First-principles data

[DFT-PBE] α-MnTe (P63/mmc): mean Fermi velocity = 2.919 10⁵ m/s, largest spin moment on one atom = 3.858 μB [experimental value: ordered moment = 4.35 μB (single crystal, for Mn, single-crystal neutron diffraction at 90 K)]